| Crystal | Space group | System | Theory | Remark | Result | experimental value |
|---|---|---|---|---|---|---|
| monoclinic Y2TaNbO8 | C2 | neutral O self-interstitial, 24 atoms per supercell | GGA-PBEsol | - | largest host-atom relaxation distance 0.851 Å | - |
| TiSnS4 | C2/m | sheet, 1 layer | PET-MAD-S 1.6 (machine-learned potential) | doubtful: it includes the strain energy of another functional's geometry | enthalpy of formation -0.97 eV per atom | - |
| rhombohedral Ga2PAs | R3m | substitutional Si impurity at the As site (site 2 of 2), substitution level 1/8 | r2SCAN+rVV10 | - | calculated widest DOS gap near the Fermi level E_F 1.225 eV; calculated energy gap between occupied and unoccupied states 0.000 eV | undoped Ga2PAs (alloy, F-43m): band gap 2.0 eV (300 K) |
| orthorhombic RbCl (rubidium chloride) | Cmmm | ε_biaxial = -1.2%, strain plane (110) | GGA-PBEsol | - | cell length a 5.432 Å; b-axis lattice constant 5.525 Å; c-axis lattice parameter 3.841 Å | - |
| MgZnHF3 | Cmcm | (110) surface, 4.5 Å film | GGA-PBE | - | ionization potential (IP) 7.89 eV | - |
| monoclinic Mo2Te3S | Cm | freestanding sheet, 2-layer-thick film | r²SCAN | doubtful | ionization potential (IP) 4.42 eV | - |
| orthorhombic HfTi2N3 | Immm | - | GGA-PBE | - | density of states within about 0.4 eV of the Fermi energy 0.427 states/eV per atom | - |
| rhombohedral InGa3Sb4 | R3m | - | PET-MAD-S 1.6 (machine-learned potential) | - | V/N 30.4 Å³ per atom | - |
| orthorhombic Ba3Sr2CdO6 | Pmmm | - | GGA-PBEsol | - | Ba–neighbour distance averaged over the 6 closest atoms 2.634 Å | - |
| tetragonal Hf2ZrTiO8 | I-42m | neutral Zr-on-Hf antisite defect, 24-atom simulation cell, with respect to the elemental phases | SevenNet-0 (machine-learned potential) | - | defect formation energy 0.61 eV | - |
| L12 MnNi3 | Pm-3m | (1 1 1) facet, 6.1 Å slab | MEAM (force field) | - | E_surf 1.56 J m-2 | - |
| hexagonal CoTa3S6 | P6322 | - | GGA-PBE | doubtful: it includes the strain energy of another functional's geometry | enthalpy of formation -1.00 eV per atom | - |
| orthorhombic In2GaNAs2 | Imm2 | (1 0 0) facet, 7.7 Å slab | PBE+D4 | - | conduction band minimum below the vacuum level 4.08 eV | - |
| monoclinic Sn3GeSi2N8 | Pm | neutral Si-on-Sn antisite defect (site 2 of 3), 28 atoms per supercell | GGA-PBEsol | - | average outward relaxation of the first-neighbor shell around the defect -0.233 Å; largest host-atom relaxation distance 0.290 Å | - |
| hexagonal ScSn3 | P63/mmc | - | WC | - | density of states within about 0.4 eV of the Fermi energy 0.604 states/eV per atom | - |
| K4Cl3Br | R-3m | neutral Br vacancy, under +1% of biaxial strain in the (0001) plane ({111} on the underlying cubic axes), 32-atom cell | GGA-PBEsol | - | maximum site-projected spin moment 0.015 μB | - |
| millerite (nickel sulphide) | R3m | (11-20) facet, 9.4 Å slab | DFT-LDA | - | vacuum work function 5.27 eV | - |
| orthorhombic PtNiGeSi | Pmc21 | (0 1 0) facet, 17.7 Å slab | GGA-PBEsol | - | density of states within about 0.2 eV of the Fermi energy 0.399 states/eV per atom | - |
| TiNbC2 | R-3m | - | GGA-PBEsol | - | V/N 10.5 Å³ per atom | - |
| tetragonal SrCaMoWO8 | I-4 | - | GGA-PBEsol | doubtful: it includes the strain energy of another functional's geometry | enthalpy of formation -2.66 eV per atom | - |
| alpha-quartz germanium(IV) oxide | P3221 | neutral O monovacancy, 27 atoms per supercell | GGA-PBEsol | - | average outward relaxation of the first-neighbor shell around the defect -0.262 Å; largest host-atom relaxation distance 0.340 Å | - |
| bcc elemental tantalum | - | (1 1 0) facet, 13.9 Å slab | r²SCAN | - | vacuum work function 4.84 eV | work function 4.8 eV (single crystal, (110) face, linear temperature fit extrapolated to 0 K, thermionic emission) |
| rhombohedral Ge5Si9 | R3m | substitutional Bi impurity at the Ge site (site 3 of 5), 20% Bi-doped | GGA-PBEsol | - | calculated energy gap between occupied and unoccupied states 0.000 eV | - |
| trigonal In2GaTe2Se | P3m1 | neutral Se monovacancy, 24 atoms per supercell | GGA-PBEsol | - | average outward relaxation of the first-neighbor shell around the defect -0.252 Å; largest host-atom relaxation distance 1.467 Å | - |